Calculated properties

According to r2SCAN meta-GGA, a (1 1 0)-oriented surface of copper thallium selenide (CuTlSe<sub>2</sub>) (space group I-42d) (d<sub>slab</sub> = 6.2 Å) has a VBM depth below vacuum of 5.08 eV.
According to PET-OMat-S (machine-learned potential), a (0 1 0)-oriented surface of indium gallium phosphide (In<sub>2</sub>GaP<sub>3</sub>) (space group Imm2) (d<sub>slab</sub> = 6.1 Å) has a specific surface energy of 0.67 J m-2.
At the AM05 level, Te<sub>P</sub> (4-fold site) in BInP<sub>2</sub> (space group R3m) (1 out of 14) shows a mean density of states in a window of roughly ±0.4 eV centred on E<sub>F</sub> of 0.208 states/eV per atom.
According to DFT (PBE), an ultrathin sheet of OPb<sub>2</sub>S has a ⟨d<sub>NN</sub>⟩ of 2.628 Å, a distance between the outermost atomic planes of 2.516 Å, an average distance from O to its 4 nearest neighbors of 2.628 Å and an average distance from S to its 4 nearest neighbors of 2.628 Å.
According to DFT (PBEsol), AlCNb<sub>2</sub> MAX phase(11-20) (d<sub>slab</sub> = 7.7 Å) has a mean density of states in a window of roughly ±0.2 eV centred on E<sub>F</sub> of 0.636 states/eV per atom.
According to PBE+D3(BJ), PbFCl-type BaBrF has a calculated largest gap near E<sub>F</sub> of 5.391 eV and a calculated ε(lowest unoccupied) − ε(highest occupied) of 5.391 eV. When BaBrF (P4/nmm) is measured, the band gap is 8.3 eV (excitation spectrum threshold).
At the DFT (PBEsol) level, CGeSi<sub>2</sub>(11-20) (space group P3m1) (d<sub>slab</sub> = 3.4 Å) shows a workfunction of 4.54 eV.
According to rev-vdW-DF2, K<sub>Ba</sub> in cubic BaO<sub>3</sub>Sn (25% K doping) (remark: doubtful) has a total spin magnetic moment of the cell of 0.237 μB and a maximum local spin moment of 0.018 μB.
At the EAM (force field) level, neutral V<sub>Ru</sub> in hexagonal close-packed Ru (vs. pure elements, 36 atoms/cell) shows an energy of formation of 2.18 eV.
According to HSE06 hybrid DFT, an ultrathin sheet of PtSSe<sub>3</sub>Sn (space group Pm) (1-layer) has a calculated band-gap energy of 1.54 eV.
According to DFT (PBEsol), the (001) surface of MnP-type NiSi (space group Pnma) (5.5 Å film) has a workfunction of 4.33 eV. Experimentally, NiSi (Pnma) has a work function of 4.7 eV.
At the HSE06@PBE level, ordered Ga<sub>0.25</sub>Al<sub>0.75</sub>N(0 1 0) (space group Cm) (d<sub>slab</sub> = 4.7 Å) shows a VBM depth below vacuum of 6.29 eV.
At the SevenNet-l3i5 (machine-learned potential) level, hafnium titanium carbide (Hf<sub>2</sub>TiC<sub>3</sub>) (space group Immm) shows a lowest optical phonon frequency at Γ (imaginary shown as negative) of 131.4 cm^-1.
According to rSCAN, Ge2SiC (space group P3m1) has a mean density of states in a window of roughly ±0.4 eV centred on E<sub>F</sub> of 0.160 states/eV per atom.
According to PET-OMat-S (machine-learned potential), a (11-20)-oriented surface of tin carbide (SnC) (space group P3m1) (d<sub>slab</sub> = 7.1 Å) has a specific surface energy of 0.86 J m-2.
At the PBE+D3(BJ) level, the (010) surface of SnSiO4 (space group Cmmm) (12.9 Å film) shows a VBM depth below vacuum of 7.24 eV.
At the DFT (PBE) level, a thin film exposing the (001) face of scandium lutetium oxide (ScLuO<sub>3</sub>) (thickness ≈ 12 Å, indices referred to the ordered cell, Se substituted for the outermost O) shows an electron affinity χ of 4.39 eV.
According to DFT (PBE), ordered In<sub>0.5</sub>Al<sub>0.5</sub>N (space group Pmn2<sub>1</sub>) has a volume of 13.1 Å^3/atom.
At the revTPSS level, a (11-20)-oriented surface of scandium gallium magnesium oxide (ScGaMgO<sub>4</sub>) (space group R3m) (d<sub>slab</sub> = 6.7 Å) shows an electron affinity χ of 2.62 eV.
According to DFT (PBE), BaBrCl (space group P4/nmm) has an a of 4.931 Å and a lattice parameter c of 8.219 Å.
At the r2SCAN meta-GGA level, a (0 1 0)-oriented surface of magnesium cadmium zinc oxide (MgCdZn<sub>2</sub>O<sub>4</sub>) (space group Amm2) (d<sub>slab</sub> = 8.0 Å) shows a workfunction of 5.08 eV.
According to DFT (PBE), iron molybdenum silicide (FeMoSi<sub>2</sub>) (space group P2<sub>1</sub>) has a mean density of states in a window of roughly ±0.2 eV centred on E<sub>F</sub> of 0.760 states/eV per atom, a DOS spin polarization near E<sub>F</sub> of 0.20 % and a maximum local spin moment of 0.671 μB.
According to SevenNet-l3i5 (machine-learned potential), Hg4Te3Se (space group P-43m) has a formation energy per atom of -0.17 eV/atom.
At the RPBE level, the Fe-Cu compound FeCu (space group P4/mmm) shows a mean density of states in a window of roughly ±0.2 eV centred on E<sub>F</sub> of 0.971 states/eV per atom, an average Fermi velocity of 3.521 10⁵ m/s, a DOS spin polarization near E<sub>F</sub> of -57.95 % and a maximum local spin moment of 2.478 μB. Experimentally, Fe0.5Cu0.5 (alloy, Fm-3m) has an ordered moment of 2.35 μB (for Fe, low-temperature saturation magnetization).